Computed values

Q: What does GGA-PBEsol give for rock-salt ScBi (Fm-3m)?
A: The αK_T (PBEsol, 300 K) is 2.27 MPa/K and the absolute value of the thermal pressure coefficient at 300 K (PBEsol) is 2.27 MPa/K.

Q: What does HSE give for ScMoCrGa (P42/mmc)?
A: The computed Eg (direct) is 0.79 eV.

Q: What does HSE give for CsCu2Br3 (Cmcm, No. 63)?
A: The computed VBM–CBM gap is 3.1 eV.
As measured, it has an optical gap of 3.89 eV (powder, photoluminescence excitation peak at room temperature).

Q: What does r²SCAN give for Na2BaZn (Fm-3m, No. 225)?
A: The mean atomic volume is 33 Å³ per atom.

Task: estimate the r2SCAN+rVV10 result for Sr5(PO4)3Cl (P63/m).
Answer: computed Eg (direct) 6.02 eV

Task: estimate the GGA-PBE result for SrAg (Cmcm, No. 63).
Answer: net magnetic moment μ 0.0 Bohr magnetons per atom

Task: estimate the HSE result for GaTeCl (P1, No. 1).
Answer: computed Eg (direct) 3.55 eV

Q: What does r²SCAN give for Cs2ZnSiO4 (I-4, No. 82)?
A: The density ρ is 5.15 g/cc, the ΔE vs. competing phases is 16 meV atom⁻¹ and the E_coh is 4.64 eV/atom.

Q: What does r2SCAN+rVV10 give for K3SnTe3 (C2/m, No. 12)?
A: The mean atomic volume is 40 Å³ per atom.
As measured, K3SnTe3 (P21/c) has a volume of 40.08 Å³/atom (diffraction).

Task: estimate the r²SCAN result for Pd3Si (R-3c).
Answer: width of the energy window where the principal components of Re ε differ in sign 0.00 eV, chroma C* 6, L* 82, a* 2, color coordinate b* 6 and smallest principal plasma frequency ħω_p 2.09 eV

Q: What does r²SCAN give for BaSr2Cu6Al3 (P-3m1)?
A: The flat-surface absorptance averaged over the solar spectrum is 35 %, the plasmonic figure of merit −ε′/ε″ at 555 nm is 1.06, the reflectance at 555 nm is 63 %, the luminous transmittance in daylight (10 nm film) is 50 %, the reflectivity difference ΔR between polarisations at λ = 555 nm is 37 points and the intermediate principal plasma energy normalized to the largest is 1.

Task: estimate the r²SCAN result for RbNbB2O6 (Cm, No. 8).
Answer: mean atomic volume 14 Å³ per atom
Experiment gives RbNbB2O6 (Pc) a volume of 13.71 Å³/atom (diffraction).

Q: What does r2SCAN+rVV10, at 0 K, by one route give for NbICl4 (I4, No. 79)?
A: The Ps is 31.9 μC/cm2.

Q: What does HSE give for HgCl·H2O (C2, No. 5)?
A: The computed VBM–CBM gap is 4.0 eV.

Q: What does r²SCAN give for Ti3ZnN (Cmcm, No. 63)?
A: The lowest principal value of ρe-ph at 300 K from the r2SCAN functional is 24.05 μΩ-cm.

Task: estimate the HSE result for InGaF4 (Cmcm).
Answer: computed VBM–CBM gap 3.7 eV